DFT results

Cd2SiGePSbAs2 (No. 1) was studied in DFT-HSE06, where its average volume per atom equals 25.3 A^3/atom.

Within rev-vdW-DF2, Ti2NbB2 (No. 127) is found to have an average volume per atom of 12.0 A^3/atom.

InAl3P2As2 (No. 115) (+1% uniaxial strain along [110]) was studied in PET-OMAD-S (machine-learned potential), where its average volume per atom equals 22.9 A^3/atom.

Within DFT-r2SCAN, InAlSb2 (No. 160) (+1.5% biaxial strain in the (0001) plane) is found to have an average volume per atom of 33.0 A^3/atom.

Within DFT-PBEsol, Pt3Al (Pm-3m) (-1.5% uniaxial strain along [111]) is found to have an average volume per atom of 14.4 A^3/atom.

TiTa2Nb3 (No. 123) was studied in DFT-HSE06, where its average volume per atom equals 17.8 A^3/atom.

CoCN2 (cobalt carbodiimide) (No. 194) was studied in r2SCAN+rVV10, where its average volume per atom equals 8.7 A^3/atom.

Sc2SbTe (R3m) was studied in PET-OMat-S (machine-learned potential), where its average volume per atom equals 25.9 A^3/atom.

Within CHGNet 0.3.0 (machine-learned potential), In2Al3N5 (No. 160) (at 5 GPa) is found to have an average volume per atom of 12.4 A^3/atom.

In5NP4 (R3m) was studied in HISS, where its average volume per atom equals 23.0 A^3/atom.

InAl4NAs4 (No. 44) was studied in DFT-r2SCAN, where its average volume per atom equals 20.5 A^3/atom.

TiV2MoO6 (No. 146) (-1.2% biaxial strain in the (11-20) plane) was studied in DFT-r2SCAN (remark: doubtful), where its average volume per atom equals 10.4 A^3/atom.

Within DFT-PBEsol, HfZr2TiN2 (No. 38) is found to have an average volume per atom of 14.6 A^3/atom.

Within DFT-PBEsol, LaZnSi (No. 187) (+1% biaxial strain in the (0001) plane) is found to have an average volume per atom of 22.0 A^3/atom.

Within DFT-r2SCAN, BaYAgSSe2 (Cmcm) is found to have an average volume per atom of 26.1 A^3/atom.

HfZr3P2 (No. 107) was studied in DFT-PBEsol, where its average volume per atom equals 17.7 A^3/atom.

In3Al2P4Sb (No. 44) was studied in DFT-PBEsol, where its average volume per atom equals 24.9 A^3/atom.

Within optB88-vdW, ZrSi4C5 (P3m1) is found to have an average volume per atom of 11.6 A^3/atom.

As measured, unstrained Ag2ZnSiO4 (Pc) has a volume of 12.98 Å³/atom (diffraction). Ag2ZnSiO4 (No. 7) (+1.5% biaxial strain in the (001) plane) was studied in DFT-r2SCAN, where its average volume per atom equals 13.1 A^3/atom.

Within EAM (force field), Ta4FeCo (No. 97) is found to have an average volume per atom of 15.7 A^3/atom.

CaGa2P2O7 (No. 155) was studied in SevenNet-l3i5 (machine-learned potential), where its average volume per atom equals 15.2 A^3/atom.

Within r2SCAN+rVV10+SOC, Sn2S3Te (No. 164) (+0.5% biaxial strain in the (0001) plane) is found to have an average volume per atom of 25.9 A^3/atom.

ScHfRuNi (F-43m) was studied in r2SCAN+rVV10, where its average volume per atom equals 16.0 A^3/atom.

Within DFT-r2SCAN, Bi2O2S (bismuth oxysulfide) (No. 58) (at 4 GPa) is found to have an average volume per atom of 17.0 A^3/atom.

Within DFT-PBEsol, BaCd2AgZn (No. 107) is found to have an average volume per atom of 24.5 A^3/atom.

Measurements on unstrained SiC (27-layer polytype, R3m) find a volume of 10.34 Å³/atom (diffraction). SiC (P3m1) (+3% uniaxial strain along [11-20]) was studied in AM05, where its average volume per atom equals 10.5 A^3/atom.

Within HISS, Ba2Pd2Si3Ge3 (No. 5) is found to have an average volume per atom of 20.5 A^3/atom.

Y3Sc2InN6 (No. 12) (+1.2% uniaxial strain along [010]) was studied in DFT-r2SCAN, where its average volume per atom equals 13.4 A^3/atom.

W3MoS2Se6 (No. 156) (+1.5% biaxial strain in the (0001) plane) was studied in rVV10, where its average volume per atom equals 21.1 A^3/atom.

In the lab, ZnCN2 (I-42d) shows a volume of 13.16 Å³/atom (293 K, diffraction). Within r2SCAN+D4, ZnCN2 (I-42d) is found to have an average volume per atom of 12.9 A^3/atom.

Within DFT-PBEsol, Si3C2Ge (No. 44) is found to have an average volume per atom of 12.9 A^3/atom.

Ba2CuNiO4 (C2/m) was studied in DFT-r2SCAN, where its average volume per atom equals 15.9 A^3/atom.